Calculated properties

Within HSE06@PBE, ordered Mg₀.₇₅Zn₀.₂₅O (P4/mmm, #123) is found to have a calculated smallest valence-to-conduction band gap at the same k-point of 5.331 eV.
Within hybrid DFT (HSE06), Al₄CO₄ (Cmc2₁, #36) (ε_biax = -0.5% in the (001) plane) is found to have a calculated smallest valence-to-conduction band gap at the same k-point of 5.384 eV.
Ti5Ru (P4/mmm) was studied in PET-OMat-S (machine-learned potential), where its lowest ω_opt(Γ) (< 0 if imaginary) equals 104.4 1/cm.
Within DFT (r2SCAN), Ag5AuO4 (C2/m) is found to have a ρ of 8.037 g/cm^3, a mean nearest-neighbor separation of 2.019 Å, an a of 9.467 Å, a unit-cell edge length b of 6.429 Å, a lattice parameter c of 6.154 Å and a lattice parameter β (conventional cell) of 118.0 °.
Within PET-OMAD-S (machine-learned potential), In3SbSeS (Cmcm) is found to have a cell volume per atom of 25 Å³/atom.
TaNb₂Si₂ (P4/mbm, #127) was studied in hybrid DFT (HSE06), where its N(E) within ~0.4 eV of EF equals 0.422 states/eV per atom, its shear modulus (VRH average) equals 129.2 GPa, its aggregate Young's modulus Y (VRH) equals 323.4 GPa, its C11 equals 381.2 GPa, its C12 equals 167.7 GPa and its C13 equals 134.1 GPa.
Within hybrid DFT (HSE06), Ag2Ga2GeO6 (C2/m) (at 9 GPa) is found to have an a of 4.983 Å, a unit-cell edge length b of 8.642 Å, a lattice parameter c of 5.907 Å, a ρ of 6.840 g/cm^3 and a mean nearest-neighbor separation of 1.940 Å.
Within vdW-DF2, Mg₃Hg₂ZnSe₆ (P3m1, #156) is found to have a cell volume per atom of 29 Å³/atom.
Ba₄SrAu₂S₄O₄ (Immm, #71) was studied in DFT (r2SCAN), where its conduction-band effective mass equals 0.39 m_0.
Measurements on unstrained GaN (F-43m) find a highest zone-centre phonon of 552 cm⁻¹. Within DFT (r2SCAN), NaCl-type GaN (ε_biax = +4.5% in the (110) plane) (remark: without LO-TO splitting) is found to have a top zone-centre optical mode of 207 1/cm.
Ti₄GaB₂S (P6̄m2, #187) was studied in hybrid DFT (HSE06), where its E_form equals -0.9 eV/atom.
Rh₂Pd₃ (I4/mmm, #139) (in the Rh₂Ni₃ lattice) was studied in PBEsol+DMFT, where its max. long-lived d moment (PM state) equals 0.169 Bohr magnetons, its largest instantaneous d-electron local moment equals 1.270 Bohr magnetons and its quasiparticle mass enhancement equals 1.199.
Within vdW-DF-C09, CsAsS₂ (R3̄m, #166) is found to have a conduction-band effective mass of 0.20 m_0.
In₃GaAlP₅ (R3m, #160) (in the In₃GaAlAs₅ lattice) was studied in PET-MAD-S 1.6 (machine-learned potential), where its lowest ω_opt(Γ) (< 0 if imaginary) equals 44.84 1/cm.
Within DFT (PBEsol), Ga3AlPAs3 (Pmm2) (-1.5% uniaxial strain along [010]) is found to have a lowest ω_opt(Γ) (< 0 if imaginary) of 66.42 1/cm.
TaV₂Mo₅ (I4/mmm, #139) was studied in DFT (r2SCAN), where its bulk resistivity at room temperature equals 5 μΩ-cm.